{"formula": "W2N", "sg": "P63/mmc", "case": "+3% biaxial strain in the (10-10) plane", "xc": "HSE06", "lowest optical phonon at the zone centre (negative if imaginary) [cm⁻¹]": 51.37}
{"formula": "Sn5S2Se2Te", "sg": "#160", "case": "in the Pb5S2Se2Te lattice", "xc": "HISS", "calculated smallest direct gap [eV]": 0.551}
{"formula": "Ni5PTe2", "sg": "#139", "xc": "HISS", "density of states within about 0.2 eV of the Fermi level [states/eV per atom]": 0.339}
{"formula": "As4Te5", "sg": "#11", "xc": "MS0", "remark": "doubtful: it includes the strain energy of another functional's geometry", "energy of formation [eV per atom]": 0.09}
{"formula": "MgZnCd2Te4", "sg": "#8", "case": "(010) plane strained biaxially by -1.5%", "xc": "DD-r²SCANH", "calculated band gap [eV]": 2.31}
{"formula": "Al3BAs4", "sg": "#160", "xc": "r²SCAN", "volume [Å³ per atom]": 20.7}
{"formula": "germanium(IV) oxide", "sg": "#46", "case": "-1% [100] uniaxial strain", "xc": "LDA", "calculated band gap [eV]": 3.62, "experimental value": "unstrained GeO2 (rutile, P42/mnm): band gap = 4.68 eV"}
{"formula": "La2AuZnSi2", "sg": "P-6m2", "xc": "PET-OMAD-S (machine-learned potential)", "shear modulus (Hill average) [GPa]": 43.61, "Young's modulus (Hill average) [GPa]": 111.6, "elastic constant C11 [GPa]": 164.5, "elastic constant C12 [GPa]": 66.99, "elastic constant C13 [GPa]": 59.11, "elastic constant C33 [GPa]": 93.82}
{"formula": "AlSiTe3", "sg": "#162", "xc": "LDA", "calculated band gap [eV]": 0.88}
{"formula": "TiZr2Ag", "sg": "#65", "xc": "LAK", "calculated band gap [eV]": 0.00}
{"formula": "Tl3H2F", "sg": "Immm", "case": "at 1.5 GPa", "xc": "CHGNet 0.3.0 (machine-learned potential)", "volume [Å³ per atom]": 17.9}
{"formula": "Ta2RuCN2", "sg": "#6", "xc": "HSE03+SOC", "volume [Å³ per atom]": 11.3}
{"formula": "GaAl7N8", "sg": "#65", "case": "(001) plane strained biaxially by -1%", "xc": "PBEsol", "remark": "without LO-TO splitting", "top optical phonon [cm⁻¹]": 784}
{"formula": "AgHgAlTe3", "sg": "#8", "xc": "r²SCAN+rVV10", "mean electron mass [electron masses]": 0.08}
{"formula": "InAl3Ga3P4Sb3", "sg": "#8", "xc": "HSE06", "lattice constant a [Å]": 13.69, "lattice constant b [Å]": 4.099, "lattice constant c [Å]": 12.27, "density [g/cm³]": 4.331, "mean distance to the nearest neighbour [Å]": 2.445, "β of the conventional cell [°]": 95.47}
{"formula": "Ag2LiAsTeSe3", "sg": "#1", "xc": "HSE06", "hole mass (harmonic mean over directions) [m_e]": 0.319, "energy of mixing from Ag2LiAsSe4 and Ag2LiAsTe4 in the I-4 structure [meV/atom]": 2.137}
{"formula": "orthorhombic tridymite (silicon(IV) oxide)", "sg": "#20", "case": "(100) plane strained biaxially by -2%", "xc": "HISS", "calculated smallest direct gap [eV]": 8.557, "experimental value": "unstrained SiO2 (P42/mnm): optical gap = 8.75 eV (single crystal, 290 K, optical absorption threshold)"}
{"formula": "KNaPb2Br6", "sg": "#146", "xc": "r²SCAN", "lattice constant a [Å]": 7.790, "lattice constant c [Å]": 20.60, "density [g/cm³]": 4.399, "mean distance to the nearest neighbour [Å]": 3.030, "mean distance from Pb to its 6 nearest neighbours [Å]": 3.040}
{"formula": "RuO4", "sg": "C2/c", "case": "at 6 GPa", "xc": "HSE06+D3", "longest distance from O to its first shell of neighbours [Å]": 1.666, "change in volume [%]": -22.82}
{"formula": "LaRh2P2", "sg": "I4/mmm", "xc": "PET-OMat-S (machine-learned potential)", "elastic constant C44 [GPa]": 1.81, "Poisson's ratio (Hill average)": 0.402, "longitudinal speed of sound in a polycrystal [km/s]": 4.061, "transverse speed of sound in a polycrystal [km/s]": 1.645, "elastic Debye temperature [K]": 212.9}
{"formula": "alpha-PbO2-type SnO2", "sg": "Pbcn", "case": "+0.8% biaxial strain in the (001) plane", "xc": "CHGNet 0.3.0 (machine-learned potential)", "volume [Å³ per atom]": 12.5, "experimental value": "unstrained SnO2 (P42/mnm): volume = 11.92 Å³/atom (diffraction)"}
{"formula": "Ta4FeCo", "sg": "I422", "xc": "PET-OMat-S (machine-learned potential)", "remark": "without LO-TO splitting", "top optical phonon [cm⁻¹]": 288}
{"formula": "Ag5InSb", "sg": "#123", "xc": "WC", "calculated band gap [eV]": 0.00}
{"formula": "LaGeTaO6", "sg": "#163", "xc": "MACE-MPA-0 (machine-learned potential)", "elastic constant C44 [GPa]": 50.14, "Poisson's ratio (Hill average)": 0.317, "longitudinal speed of sound in a polycrystal [km/s]": 5.618, "transverse speed of sound in a polycrystal [km/s]": 2.908, "elastic Debye temperature [K]": 407.1}